With rSCAN, we obtain for NiSnTe₂ in R-3m, no. 166 a density of states within about 0.2 eV of the Fermi level of 0.665 states/eV per atom and a mean Fermi velocity of 6.800 10⁵ m/s.
With DFT-r2SCAN, we obtain for Mn₂Co₃Tl in Cmmm, no. 65 a density of states within about 0.2 eV of the Fermi level of 0.575 states/eV per atom, a spin polarisation near the Fermi level of -25.11 % and a largest spin moment on one atom of 3.530 μB.
Calculations on Gd2BiO2 in I4/mmm (+0.5% uniaxial strain along [001]) with PBEsol+SOC yield a magnetic moment of 2.77 μB/atom.
With DFT-HSE06, we obtain for HfSTe in P-6m2, no. 187 a calculated band gap of 0.00 eV.
Calculations on NaLiTa₂S₄ in P-3m1, no. 164 ((0001) biaxial strain, ε = -1%) with DD-PBE0 yield a calculated band gap of 1.03 eV.
With DFT-PBEsol, we obtain for Zr₂As in I4/mmm, no. 139 (uniaxially strained by +2% along [001]) a lowest optical phonon at the zone centre (negative if imaginary) of 96.66 cm⁻¹.
With DFT-HSE06, we obtain for La₂NiGa₃ in Pmm2, no. 25 a calculated band gap of 0.00 eV.
Calculations on Ti₃HfCN₃ in P4mm, no. 99 with DFT-PBEsol (remark: without LO-TO splitting) yield a highest zone-center phonon of 643 cm-1.
Calculations on Cd₂Hg₂SeTe₃ in P3m1, no. 156 with Stillinger-Weber (force field) yield a volume of 32.4 Å³/atom.
Calculations on BaIr2O6 in P-31m with DFT-HSE06 yield a calculated band gap of 0.00 eV.
Calculations on MgSnS3 in R-3 with rVV10 yield a hole mass (harmonic mean over directions) of 0.830 m_e, a shear modulus (Hill average) of 27.14 GPa, a Young's modulus (Hill average) of 71.63 GPa, an elastic constant C11 of 112.8 GPa and an elastic constant C12 of 54.61 GPa.
With DFT (LDA), we obtain for AlN in F-43m, no. 216 (uniaxially strained by -3% along [110]) a calculated smallest direct gap of 4.277 eV. As measured, AlN (F-43m) has a smallest direct gap of 5.93 eV (film, spectroscopic ellipsometry).
Calculations on SrMnCuP2 in I-4m2 with PET-OMat-S (machine-learned potential) (remark: not the ground state) yield a formation energy of -0.66 eV/atom.
Calculations on LiNbO3-type ZnSnO₃ with BLYP yield a volume of 12.2 Å³/atom.
Calculations on Sc₂ZnAl₃ in P6₃/mmc, no. 194 with vdW-DF3-opt2 yield a volume of 17.4 Å³/atom.
Calculations on D022 TaNi3 in I4/mmm (+1.2% biaxial strain in the (100) plane) with EAM (force field) (remark: without LO-TO splitting) yield a highest zone-center phonon of 286 cm-1.